Calculated properties

According to SevenNet-0 (machine-learned potential), monoclinic Hf2Zr3O10 (C2/m, monoclinic) has a bulk modulus B_0 of 232 GPa. According to DFT-r2SCAN, orthorhombic TaNbP2 (Imm2, orthorhombic) (remark: doubtful: it includes the strain energy of another functional's geometry) has a heat of formation of -1.1 eV atom⁻¹. According to GFN1-xTB (tight binding), rhombohedral Al7P3As2Sb2 (R3m, rhombohedral) (-4.5% biaxial strain in the (0001) plane, other dimensions held) has an E_strain of 52.51 meV/atom and an average in-plane normal stress (+ tensile, − compressive) of -9.340 GPa. According to PET-OMat-S (machine-learned potential), orthorhombic MnFe2Pd4Ni5 (Pmmm, orthorhombic) has a volume of 13 Å³/atom. At the PBE+U level, orthorhombic Tl2CoCrF7 (Imma, orthorhombic) shows a unit-cell parameter a of 7.678 Å, a lattice constant b of 11.14 Å and a unit-cell parameter c of 8.363 Å. At the DFT-PBE level, Ta (Im-3m) shows a DOS near E_F (about ±0.2 eV) of 1.354 states/eV per atom and a Fermi-surface average of v_F of 5.861 10⁵ m/s. At the DFT-PBEsol level, Zn4SeTe3 (P-4m2) shows a heat of formation of -0.4 eV atom⁻¹. At the DFT (LDA) level, rhombohedral GaAl3P3As (R3m, rhombohedral) (+1.2% uniaxial strain along [0001]) shows a harmonic mean of the directional hole effective masses of 0.290 m₀, an E_strain of 1.337 meV/atom and a uniaxial normal stress (compression negative) of 1.786 GPa. According to DFT-PBEsol, tetragonal BeTeO4 (I-4, tetragonal) (+5.4% shear strain between [100] and [001]) (remark: without LO-TO splitting) has a maximum zone-center phonon frequency (no LO-TO splitting) of 812 1/cm. According to rev-vdW-DF2, monoclinic Ge4SSe3 (Pm, monoclinic) (at 4 GPa) has a unit-cell parameter a of 4.147 Å, a lattice constant b of 3.799 Å, a unit-cell parameter c of 10.50 Å, a density of 5.616 g/cc, an average distance from each atom to its closest neighbor of 2.524 Å and a distance from germanium to the closest atom in its first coordination shell of 2.418 Å. At the DFT-PBE level, TaTiO4 (Cmmm) (+1.5% biaxial strain in the (100) plane) shows a unit-cell parameter a of 6.641 Å, a lattice constant b of 6.916 Å, a unit-cell parameter c of 3.068 Å, a density of 6.902 g/cc, an average distance from each atom to its closest neighbor of 2.023 Å and a distance from tantalum to the closest atom in its first coordination shell of 2.011 Å. At the MACE-MPA-0 (machine-learned potential) level, monoclinic ZrTiGe2Si2 (P2, monoclinic) (-0.5% biaxial strain in the (001) plane) shows a volume of 16 Å³/atom. At the DFT-PBE level, alpha-tungsten diphosphide (+3% uniaxial strain along [001]) shows a volume of 15 Å³/atom. Experimentally, unstrained WP2 (C2/m) has a volume of 14.60 Å³/atom (diffraction). According to DFT-PBE, Ba2Hf2O5S (I4/mmm) (-2.25% uniaxial strain along [110], other dimensions held) has a harmonic mean of the directional hole effective masses of 0.495 m₀, an E_strain of 8.040 meV/atom and a uniaxial normal stress (compression negative) of -6.987 GPa. According to DFT-PBE, ZrGa2-type TiAl2 (+1.5% uniaxial strain along [001]) has a volume of 16 Å³/atom. As measured, unstrained TiAl2 (Cmmm) has a volume of 16.09 Å³/atom (diffraction). At the DFT (LDA) level, orthorhombic Pt3Zn3Sn2 (Pmm2, orthorhombic) (-1% uniaxial strain along [100]) shows a calculated E_gap of 0.0 eV. According to DFT-PBE, rhombohedral BTO (+1% biaxial strain in the (0001) plane) has a volume of 14 Å³/atom. In experiments on unstrained BaTiO3 (R3m), the volume is 12.84 Å³/atom (diffraction). At the DFT-r2SCAN level, ZrN (P63/mmc) (+2.25% biaxial strain in the (10-10) plane) (remark: doubtful) shows a Fermi-surface average of v_F of 4.549 10⁵ m/s. At the DFT-PBE level, CrNbC2 (R-3m) shows a heat of formation of -0.2 eV atom⁻¹. At the PET-OMat-S (machine-learned potential) level, trigonal SnSi3 (P3m1, trigonal) (on the lattice of GeSi3) shows a minimum optical phonon frequency ω_min at the Γ point (imaginary modes negative) of 36.35 1/cm. At the DFT-PBE level, rhombohedral TiMn3O6 (R3, rhombohedral) shows a total magnetic moment per atom of 0.3 Bohr magnetons per atom. According to DFT-PBEsol, monoclinic CoNiAl2 (P2/m, monoclinic) has a calculated E_gap of 0.0 eV. According to DFT-PBE, tetragonal RbCd2AsS (I-4m2, tetragonal) has a heat of formation of -0.5 eV atom⁻¹. At the DFT-PBE level, YSnGe (Cmcm) shows a DOS near E_F (about ±0.2 eV) of 0.470 states/eV per atom. At the DFT-PBE level, LaH3 (Fm-3m) (remark: doubtful) shows a minimum optical phonon frequency ω_min at the Γ point (imaginary modes negative) of 268.4 1/cm. According to DFT-PBEsol, Ag2ZnSnTe4 (Aem2) has a heat of formation of -0.1 eV atom⁻¹. At the PET-MAD-S 1.6 (machine-learned potential) level, hexagonal GaSc5N6 (P-6m2, hexagonal) (remark: without LO-TO splitting) shows a maximum zone-center phonon frequency (no LO-TO splitting) of 685 1/cm. According to rev-vdW-DF2, hexagonal WMoTe4 (P-6m2, hexagonal) (at 4.5 GPa) has a calculated minimum vertical band gap of 0.776 eV. According to DFT (LDA), rhombohedral Li2TiWF12 (R-3m, rhombohedral) has a calculated E_gap of 2.5 eV. According to DFT-PBEsol, BaSr2Hf3O9 (Cmmm) (remark: doubtful: it includes the strain energy of another functional's geometry) has a heat of formation of -3.4 eV atom⁻¹. At the SevenNet-0 (machine-learned potential) level, rhombohedral Sc4InN5 (R-3m, rhombohedral) (+1.6% biaxial strain in the (0001) plane, other dimensions held) shows an E_strain of 8.083 meV/atom and an average in-plane normal stress (+ tensile, − compressive) of 6.809 GPa. At the DFT-PBE level, a 2D form of PbGeS2Se2 (+2.4% biaxial strain in its plane) shows a calculated E_gap of 0.0 eV.